With PBEsol, we obtain for Zr2HfCN2 [P3m1] a mean density of states in a window of roughly ±0.2 eV centred on E_F of 0.293 states/eV per atom.

Calculations on ScCl3 (scandium chloride) [R-3] ((0001) plane strained biaxially by +3%) with HSE06+D3(BJ) yield a calculated band gap of 5.17 eV.

With PBE, we obtain for rutile tungsten dioxide [P42/mnm] a lowest ω_opt(Γ) (< 0 if imaginary) of 143.0 cm-1.

With mBJ, we obtain for GeSiO4 [P2] ([001] axis strained uniaxially by -1%) (remark: doubtful) a hole effective mass (harmonic mean over directions) of 5.686 m₀.

Calculations on HfZrTi2Ir4Si4 [Pm] ([100], [010] shear strain component = +4.5%) with PBE yield a mean distance to the closest neighbouring atom of 2.509 Å, a shortest center-to-vertex distance in the Ir coordination polyhedron of 2.393 Å and a longest Ir–neighbour distance in the first coordination sphere of 2.522 Å.

Calculations on MgZrSb2 [R-3m] with PBE yield a mean density of states in a window of roughly ±0.2 eV centred on E_F of 0.361 states/eV per atom and a ⟨v_F⟩ of 5.292 10⁵ m/s.

Calculations on a two-dimensional crystal of Bi5SbTe9 with PBE yield a calculated direct gap E_g,dir of 1.113 eV.

With r²SCAN, we obtain for Ca2LaTaO6 [Pmm2] (at 2 gigapascals) (remark: doubtful) a hole effective mass (harmonic mean over directions) of 3.129 m₀.

With MACE-MPA-0 (machine-learned potential), we obtain for Zr5C2N3 [R-3m] (remark: without LO-TO splitting) a highest optical phonon frequency at Γ of 543 cm-1.

With PET-MAD-S 1.6 (machine-learned potential), we obtain for GaBP2 [Ima2] a Voigt–Reuss–Hill shear modulus of 81.13 GPa and an E_VRH of 196.6 GPa.

With MACE-MPA-0+D3(BJ) (machine-learned potential), we obtain for BaCaTi2O6 [Pmm2] a formation energy from the elements of -3.32 eV atom⁻¹.

Calculations on LiBaBi [P-6m2] with PW91 yield a conduction-band effective mass of 0.08 m₀.

With MACE-MPA-0+D3(BJ) (machine-learned potential), we obtain for TaVO5 [I4mm] a volume of 17.4 Å3/atom. When TaVO5 (Pnma) is measured, the volume is 16.19 Å³/atom (diffraction).

With LDA, we obtain for Ti3Sn [Cmcm] ([010] axis strained uniaxially by -1%) a volume of 16.9 Å3/atom.

Calculations on B2 AlCo with WC (remark: doubtful: the average over energy may be far from the value at the Fermi level itself, and can even change the other way) yield a mean density of states in a window of roughly ±0.2 eV centred on E_F of 0.505 states/eV per atom.

Calculations on ZrGe (zirconium monogermanide) [Fm-3m] with PET-MAD-S 1.6 (machine-learned potential) yield a volume of 20.4 Å3/atom.